formula, space group, case, theory, remark, formation energy from the elements [eV atom⁻¹], expt.
InF3, R-3c, -, BEEF-vdW, -, -2.62, formation enthalpy -1189.9 kJ/mol (298 K)
NiAs-type nickel monosulfide, -, -, r2SCAN+D3, D3 may have made this false, -0.51, "formation enthalpy -92.8 kJ/mol (NiAs type, 298 K)"
dithorium trisulfide, #62, -, r2SCAN+D4, -, -2.26, "formation enthalpy -1083.2 kJ/mol (orthorhombic, 298 K)"
dinickel boride, #140, -, vdW-DF-cx, -, -0.32, "formation enthalpy -63.8 kJ/mol (tetragonal, 298 K)"
c-boron nitride, -, -, revPBE, -, -1.03, "formation enthalpy -266.9 kJ/mol (powder, 298.15 K, fluorine bomb calorimetry)"
B2 GaNi, #221, -, "BEEF-vdW, with its ensemble's spread", -, -0.33, "formation enthalpy -89.81 kJ/mol, or -0.4654 eV/atom (powder, 298 K, direct synthesis calorimetry)"
ReSi, P213, -, r2SCANh, -, -0.34, "formation enthalpy -52.7 kJ/mol (cubic, 298 K, uncertainty 20.9 kJ/mol)"
wittichenite (BiCu3S3), -, -, HSEsol, -, -0.34, "formation enthalpy -0.3108 eV/atom (298 K, EMF)"
L12 AlZr3, -, -, revTPSS, -, -0.31, -
cubic RbBH4, F-43m, -, revPBE, -, -0.36, RbBH4 (Fm-3m): formation enthalpy -246 kJ/mol (298 K)
tantalum(III) chloride, #12, -, SCAN, -, -1.40, TaCl3 (cubic): formation enthalpy -552.3 kJ/mol (298 K)
CsGeB3O7, Pna21, -, rVV10, -, -2.33, -
La4Ni3O10, Cmce, -, r2SCAN+rVV10, -, -2.76, -
dimolybdenum trisulfide, #11, -, "BEEF-vdW, with its ensemble's spread", -, -0.68, "formation enthalpy -406.7 kJ/mol, or -0.843 eV/atom (monoclinic, 298 K)"
BT4, #59, -, HSE06+D3, -, -3.25, -
L12 PdAu3, Pm-3m, -, vdW-DF2, -, -0.07, "PdAu3 (alloy, Fm-3m): formation enthalpy -32 kJ/mol (298 K, direct reaction calorimetry)"
GdPt2, #227, -, HSEsol, -, -1.19, "formation enthalpy -299.9 kJ/mol (powder, direct synthesis calorimetry)"
Tl2BiP2S7, C2/c, -, optB86b-vdW, -, -0.41, -
dimercury dichloride, #139, -, HSEsol, -, -0.65, "formation enthalpy -265.37 kJ/mol for Hg2Cl2 (calomel, 298 K)"
2-manganese tetraphosphide, -, -, RPBE, -, -0.32, -
GdIn3, Pm-3m, on the r2SCAN structure, RPA, from fcc In, -0.48, -
EuGeLi2S4, #121, -, optB88-vdW, -, -1.35, -
pyrite-type RuS2, Pa-3, -, r2SCAN+D4, -, -0.75, formation enthalpy -0.7117 eV/atom (298 K)
tetragonal TlSe, I4/mcm, -, RPBE, -, -0.25, "formation enthalpy -14.65 kcal/mol, or -0.3176 eV/atom (298 K)"
D022 TaPd3, I4/mmm, -, LAK, -, -0.33, formation enthalpy -144.4 kJ/mol (direct synthesis calorimetry at 1473 K)
delta-AsNaSe2, -, -, PBEsol, -, -0.51, -
zircon-type ytterbium vanadate, -, -, RPBE, -, -2.57, -
bismuth tetrathiophosphate, #73, -, PBE, -, -0.30, -
honeycomb lithium iridate, -, -, RPBE, -, -1.26, -
alpha-silver gallate, -, -, LDA, -, -1.50, -
L12 Rh3Zr, #221, -, r2SCAN+D3, -, -0.75, -
manganese germanium phosphide, #122, -, rVV10, -, -0.08, -